DFT results

Calculations on Nb4Ru in R-3m with HSE06 yield an atomic volume of 16.7 Å3/atom.

Calculations on Pb₂SnS₂Te in #164 (uniaxial strain ∥ [0001]: +2.4%) with r2SCAN yield an atomic volume of 28.7 Å3/atom.

Calculations on Nb₃Mo₃N₄ in #99 with PBEsol yield an atomic volume of 11.4 Å3/atom.

Calculations on PdNiO2 in R-3m (-0.5% biaxial strain in the (0001) plane) with r2SCAN-L yield an atomic volume of 10.7 Å3/atom.

Calculations on HgInPTe in #160 (biaxially strained by -1.5% in the (101̄0) plane) with HSE06 yield an atomic volume of 29.5 Å3/atom.

Calculations on MoGeSi in #189 with vdW-DF3-opt1 yield an atomic volume of 15.2 Å3/atom.

Calculations on NaInGeO₄ in #82 with PBEsol yield an atomic volume of 16.2 Å3/atom.

With AM05, we obtain for NaScCuAgCl₆ in #146 an atomic volume of 22.8 Å3/atom.

With r2SCAN, we obtain for FeCr₂S₄ in #12 (at 3 GPa) an atomic volume of 13.2 Å3/atom. Experiment gives FeCr2S4 (Fd-3m) at ambient pressure a volume of 17.85 Å³/atom (diffraction).

With r2SCAN-L, we obtain for Ba₂ScO₃ in #71 (uniaxial strain ∥ [001]: +1.5%) an atomic volume of 18.5 Å3/atom.

Calculations on ScNiCuZn in #216 with HSE06 yield an atomic volume of 14.3 Å3/atom.

Calculations on Ba₂SrRuO₆ in #87 (biaxially strained by -1.5% in the (001) plane) with r2SCAN (remark: not the ground state) yield an atomic volume of 15.2 Å3/atom.

Calculations on Ba₂RuZnN in #123 with HSE06 yield an atomic volume of 25.0 Å3/atom.

With r2SCAN, we obtain for ordered Sn₀.₅Ge₀.₅ in #12 (at 4 GPa) an atomic volume of 27.0 Å3/atom.

With r2SCAN-L, we obtain for LaRhNiP2 in I-4m2 an atomic volume of 16.3 Å3/atom.

Calculations on In2AlN2Sb in P3m1 with LDA yield an atomic volume of 17.9 Å3/atom.

Calculations on SnPtS₂Se₂ in #12 with rVV10 yield an atomic volume of 23.8 Å3/atom.

With PET-OMAD-S (machine-learned potential), we obtain for Rb₄HI₃ in #221 an atomic volume of 45.6 Å3/atom.

With PBEsol, we obtain for Pt₅Al in #123 an atomic volume of 14.7 Å3/atom.

With r2SCAN, we obtain for Mg₇BeSe₈ in #156 an atomic volume of 24.9 Å3/atom.

Calculations on Cu₂HgGeSSe₃ in #8 (at 2 GPa) with PET-OMat-S (machine-learned potential) yield an atomic volume of 22.3 Å3/atom.

With PET-OMat-S (machine-learned potential), we obtain for AgCd₂InS₄ in #121 (biaxially strained by -1.5% in the (001) plane) an atomic volume of 25.5 Å3/atom.

Calculations on LiCu3TiTe4 in P-43m with PBEsol yield an atomic volume of 24.2 Å3/atom.

Calculations on cinnabar HgTe with LDA yield an atomic volume of 28.6 Å3/atom. Measurements on HgTe (F-43m) find a volume of 33.50 Å³/atom (diffraction).